Computed values

At the SevenNet-l3i5 (machine-learned potential) level, NiAs-type nickel(II) telluride shows a volume of 18.5 Å³/atom. In the lab, it shows a volume of 18.45 Å³/atom (diffraction). At the DFT (LDA) level, V2SeTe3 (P3m1) shows a net magnetic moment of 0.16 μB/atom. At the DFT-PBE level, SrCuO2 (Cmcm) shows a volume of 14.8 Å³/atom. According to PET-OMAD-S (machine-learned potential), InAlSe$_{3}$ (P6$_{3}$/mmc, no. 194) (remark: without LO-TO splitting) has a highest zone-center phonon frequency of 361 cm-1. At the Stillinger-Weber (force field) level, HgZn$_{3}$S$_{3}$Se (P3m1, no. 156) shows a volume of 21.9 Å³/atom. According to SevenNet-0+D3(BJ) (machine-learned potential), Lu4Ti3O12 (R-3) (remark: without LO-TO splitting) has a highest zone-center phonon frequency of 750 cm-1. According to DFT-PBEsol, SrLa$_{2}$ZrO$_{6}$ (P2$_{1}$/c, no. 14) has a density of 5.897 g/cm³, a mean distance to the nearest neighbour of 2.188 Å, a lattice constant a of 9.187 Å, a lattice constant b of 5.675 Å, a lattice constant c of 5.971 Å and a β of the conventional cell of 90.94 °. At the DFT-r2SCAN level, a 2D slab of GeBiInSe$_{4}$ (remark: doubtful) shows an electron affinity of 5.27 eV. According to DFT (LDA), CdI2-type magnesium chloride has a volume of 20.8 Å³/atom. In experiments on it, the volume is 22.68 Å³/atom (diffraction). According to DFT-PBE, Pb$_{2}$SnTiO$_{6}$ (P4/mmm, no. 123) has a formation energy of -1.79 eV/atom. According to PET-OMat-S (machine-learned potential), Si$_{9}$Ge$_{3}$N$_{16}$ (P1, no. 1) (under biaxial strain of -1.5% in the (100) plane) has an energy relative to the unstrained cell of 6.856 meV/atom and a mean in-plane stress, positive in tension of -6.619 GPa. At the WC level, CaAl2Si2-type BaCd$_{2}$As$_{2}$ (remark: doubtful: the gap is so narrow that the bands may be crossed or inverted) shows a calculated smallest direct gap of 0.088 eV. As measured, it has a band gap of 0.73 eV (powder, photoluminescence). According to optB88-vdW, LiCuH2 (R-3m) (started as C2/m) has a mean electron effective mass of 0.17 m_e. According to DFT-r2SCAN, MgSn5O6 (P4mm) has a calculated band gap of 0.76 eV. At the DFT-PBE level, zinc-blende gallium bismuthide (under an applied pressure of 2 GPa) shows a lattice constant a of 6.346 Å, a density of 7.242 g/cm³, a mean distance to the nearest neighbour of 2.748 Å, a shortest distance from Bi to its first shell of neighbours of 2.748 Å, a longest distance from Bi to its first shell of neighbours of 2.748 Å and a change in volume of -4.846 %. According to DFT-r2SCAN, Sr$_{3}$ZrSn$_{2}$O$_{9}$ (Cmmm, no. 65) has a mean electron effective mass of 0.33 m_e.